Computed values

Q: What does DFT (PBEsol) give for FeCo6Ni2 (Immm)?
A: The calculated band gap is 0.00 eV.

Task: estimate the WC result for Ag5Pd5Sn2 intermetallic (Pmm2, no. 25) (17% unlike-species pairs, Pmm2 ordering).
Answer: density of states within about 0.4 eV of the Fermi level 0.396 states/eV per atom

Q: What does HSE06+D3 give for GaS (gallium sulfide) (R-3m, no. 166) (at p = 4 GPa)?
A: The lattice constant a is 3.516 Å, the lattice constant c is 22.11 Å, the density is 4.284 g/cm³, the mean distance to the nearest neighbour is 2.297 Å, the shortest distance from Ga to its first shell of neighbours is 2.297 Å and the longest distance from Ga to its first shell of neighbours is 2.411 Å.
Measurements on GaS (3-layer polytype, R-3m) at ambient pressure find a = 3.605, c = 23.45 Å (powder X-ray diffraction). Measurements on GaS (P63/mmc) at ambient pressure find a density of 3.8 g/cm³.

Q: What does SevenNet-0 (machine-learned potential) give for ordered Ti0.5Hf0.5Mn2 (P-3m1, no. 164)?
A: The bulk modulus is 183 GPa.

Task: estimate the mBJ result for B2 O6 Pt1 Sr1 (R-3, no. 148) (biaxial ε_∥ = -2.4%, (0001) plane).
Answer: calculated smallest direct gap 3.547 eV

Q: What does DFT (r2SCAN) give for Ag1 Al2 Cu1 S2 Te2 (P1, no. 1) (58% unlike-species pairs, P1 ordering)?
A: The energy relative to the P1 order with 67% unlike pairs is 16.55 meV/atom.

Q: What does DFT (PBEsol) give for Cl1 H1 N2 Pb4 (R-3m, no. 166)?
A: The calculated band gap is 0.00 eV.

Q: What does hybrid DFT (HSE06) give for WCu2Zn intermetallic (P4/mmm, no. 123)?
A: The density of states within about 0.2 eV of the Fermi level is 0.308 states/eV per atom, the shear modulus (Hill average) is 75.16 GPa, the Young's modulus (Hill average) is 195.9 GPa, the elastic constant C11 is 324.6 GPa, the elastic constant C12 is 86.44 GPa and the elastic constant C13 is 126.1 GPa.

Task: estimate the HISS result for Ta3Hf2W3 intermetallic (Immm, no. 71).
Answer: density of states within about 0.2 eV of the Fermi level 0.608 states/eV per atom

Task: estimate the PET-OMat-S (machine-learned potential) result for As2 B1 Ga1 (R3m, no. 160).
Answer: elastic constant C44 46.10 GPa, Poisson's ratio (Hill average) 0.241, Vickers hardness (empirical estimate) 7.915 GPa, longitudinal speed of sound in a polycrystal 5.471 km/s, transverse speed of sound in a polycrystal 3.196 km/s and elastic Debye temperature 398.0 K

Q: What does optB88-vdW give for Ag1 B2 F8 Pd1 (P-3m1, no. 164)?
A: The density of states within about 0.4 eV of the Fermi level is 0.604 states/eV per atom.

Task: estimate the hybrid DFT (HSE06) result for Hg6 S5 Te1 (P31m, no. 157).
Answer: electron effective mass 0.03 m_e

Task: estimate the DFT (r2SCAN) result for CuZn5 intermetallic (Cmmm, no. 65) (in the AgZn5 lattice).
Answer: reflectance at 589 nm 88.24 %, refractive index at 589 nm 0.963, extinction coefficient at 589 nm 5.376, refractive index at 193 nm 0.384 and extinction coefficient at 193 nm 1.846

Task: estimate the DFT (PBEsol) result for Cr4PtPd2Ni3 intermetallic (P4mm, no. 99) (remark: not the ground state).
Answer: elastic Debye temperature 466.5 K

Q: What does hybrid DFT (HSE06) give for PtCo3 (Imm2)?
A: The density of states within about 0.2 eV of the Fermi level is 0.358 states/eV per atom, the spin polarisation near the Fermi level is -36.71 % and the largest spin moment on one atom is 2.144 μB.

Task: estimate the DFT (PBEsol) result for K2ThCu2S4 (potassium thorium copper sulfide) (C2/m, no. 12) (remark: doubtful).
Answer: hole mass (harmonic mean over directions) 0.856 m_e

Q: What does DFT (r2SCAN) give for Co4Al3Ge (cobalt aluminum germanide) (Pmmm, no. 47) (-1% uniaxial deformation along [001])?
A: The magnetic moment is 0.22 μB/atom.

Q: What does SOGGA give for AuCu2S2 (gold copper sulfide) (I4/mmm, no. 139) (remark: doubtful: it includes the strain energy of another functional's geometry)?
A: The formation energy is -0.05 eV/atom.

Q: What does DD-RSH-CAM give for As1 B2 P1 (I-42d, no. 122) (uniaxial strain ∥ [001]: +1.6%, transverse dimensions constant)?
A: The calculated smallest direct gap is 2.131 eV.

Q: What does PET-MAD-S 1.6+D3(BJ) (machine-learned potential) give for C12H10Cl2HgN2O4 (P-1) (at 1 GPa)?
A: The volume is 10.4 Å³/atom.
Measurements on C12H10Cl2HgN2O4 (P-1) at ambient pressure find a volume of 11.63 Å³/atom (298 K, diffraction).

Task: estimate the vdW-DF-C09 result for Na3 Nb1 S2 Se2 (Cmm2, no. 35).
Answer: calculated band gap 2.48 eV

Task: estimate the rSCAN result for TaNi2P2 (P-3m1).
Answer: calculated band gap 0.00 eV

Q: What does r2SCAN+D3(BJ) give for S2 Se1 (R-3m, no. 166)?
A: The formation energy is 0.26 eV/atom.

Task: estimate the HSE12s result for As1 Cd2 P1 Rb2 (P3m1, no. 156) (in the Rb2Ge2PAs lattice).
Answer: calculated band gap 0.00 eV